DFT results

Q: What does r²SCAN give for BaGa₂Se₄ in I422, tetragonal?
A: The ε_∞ (r2SCAN) is 5.57.

Q: What does r²SCAN give for TiMo2C3 in P63/mmc?
A: The magnetic moment is 0.00 μ_B/atom.

Q: What does r2SCAN+D4 give for (As4S4)(SI2) in P1?
A: The theoretical E_g (direct) is 1.69 eV.

Q: What does r²SCAN give for AlOs₂Ti in Fm-3m, cubic?
A: The density is 13.42 g/cc, the E_hull (compound itself excluded from the hull) is -22 meV per atom, the cohesive energy of the solid is 6.79 eV/atom and the N(E_F) is 0.62 per eV per atom.

Task: estimate the r2SCAN+U result for Sr2FeOsO6 in Fm-3m.
Answer: density 7.02 g/cc

Task: estimate the GGA-PBE result for Be₃Fe in P6₃/mmc, hexagonal.
Answer: B_0 142 GPa

Task: estimate the r²SCAN result for AgCsO₂ in Cmcm, orthorhombic.
Answer: formation energy per atom -0.75 eV/atom

Q: What does GGA-PBEsol give for BiCrO₅Si in C2/c, monoclinic?
A: The largest local moment is 2.18 μB, the saturation magnetization is 0.00 T and the ferromagnetic stabilization energy relative to the lowest competing magnetic order is -29 meV per magnetic atom.

Task: estimate the r²SCAN result for Li2BaMg in Fm-3m.
Answer: formation energy per atom 0.05 eV/atom

Task: estimate the GGA-PBE result for Pa2Re in P6/mmm.
Answer: atomic volume 20.2 Å^3/atom

Q: What does r2SCAN+rVV10 give for H₂O₂Pb in Cc, monoclinic?
A: The magnetic moment is 0.00 μ_B/atom.

Task: estimate the r²SCAN result for Ba₂BiCs₂I₃ in R-3m, rhombohedral.
Answer: formation energy per atom -1.68 eV/atom

Q: What does r²SCAN give for F₆IrMn in R-3, rhombohedral?
A: The density is 6.02 g/cc, the E_hull (compound itself excluded from the hull) is 11 meV per atom, the cohesive energy of the solid is 4.13 eV/atom and the N(E_F) is 0.50 per eV per atom.

Q: What does r²SCAN give for CaCuSi in Imm2, orthorhombic?
A: The atomic volume is 18.2 Å^3/atom.

Q: What does GGA-PBE give for pyrochlore KO₆Os₂?
A: The theoretical band gap is 0.00 eV.
Experiment gives KO6Os2 (Fd-3m) a band gap of 0 eV (a metal, no gap).

Task: estimate the r2SCAN+rVV10 result for Ac₂BiSb in R-3m, rhombohedral.
Answer: magnetic moment 0.00 μ_B/atom